Computed values

Formula  Symmetry  System  Theory  Remark  Result  expt.
Si  Pm-3m  -  PW91  -  highest Γ-point phonon frequency of the simulation cell 235.4 cm-1  -
HfNb5N6  C2/m  -  MACE-MPA-0 (machine-learned potential)  -  lowest Γ-point phonon frequency excluding acoustic modes (imaginary reported as negative) 47.98 cm-1  -
CeRhHg2In3  P-4m2  -  revTPSS  -  calculated band-gap energy 0.00 eV  -
InGaAlSb3  P3m1  -  PET-MAD-S 1.6 (machine-learned potential)  -  K0 46 GPa  -
wurtzite GaP  P63mc  -1% biaxial strain in the (0001) plane  RPBE  -  hole eff. mass (directional harmonic avg.) 0.254 mₑ  unstrained GaP (F-43m): hole mass 0.6 m_e (weighted average)
BaCdOS  Cmcm  -  PBEsol  -  E_f -1.65 eV atom⁻¹  -
Ge5SnSiC5  Pm  +1% strain applied along the [010] axis  PBEsol  -  largest C–ligand distance in the first coordination shell 2.098 Å; mean ε_trans -0.149 %  -
ordered Sn0.125Ge0.125Si0.75  Amm2  -  GFN1-xTB (tight binding)  -  calculated band-gap energy 0.00 eV  -
ordered Hf0.6Zr0.4C  R-3m  -1% strain applied along the [0001] axis  PBEsol  -  density of states within about 0.2 eV of the Fermi energy 0.146 states/eV per atom; strain energy per atom 1.619 meV per atom; uniaxial stress σ (positive in tension) -4.082 GPa  -
LaEuO3  P3m1  -  MACE-MPA-0 (machine-learned potential)  -  elastic modulus C44 50.58 GPa; Voigt-Reuss-Hill Poisson ratio ν_VRH 0.342; speed of sound (longitudinal, polycrystalline) 4.601 km s⁻¹; S-wave velocity of the polycrystalline material 2.257 km s⁻¹; elastic-constant Debye temperature TD 300.0 K  -
Cu2I3  R-3c  at 8 GPa  PBE  -  calculated band-gap energy 0.00 eV  -
BN  P63/mmc  +1% biaxial strain in the (0001) plane  GFN1-xTB (tight binding)  without LO-TO splitting  ω_max(Γ) 1196 cm-1  unstrained BN (hexagonal, AA' stacking, P63/mmc): highest zone-centre phonon 1367 cm⁻¹ (infrared spectroscopy)
RuNbO4  I-4m2  -  PBEsol  -  theoretical density 6.080 g/cm3; average nearest-neighbor distance 1.991 Å; cell length a 3.967 Å; unit cell dimension c 8.956 Å; Ru-site bond length averaged over the 6 nearest neighbours 2.029 Å  -
Zn2HgSeTe2  I-4m2  -  HSE03  -  calculated band-gap energy 0.93 eV  -
Mo2S2SeTe  P3m1  +1% uniaxial strain along [0001]  PBE+D2  -  volume per atom 20.6 Å^3/atom  -
tin(IV) selenide  -  ultrathin sheet, in-plane εxx = εyy = +1.5%  MACE-MPA-0 (machine-learned potential)  -  strain energy per atom 4.163 meV per atom; average in-plane stress σ2D (+ tensile, − compressive) 0.989 N/m  -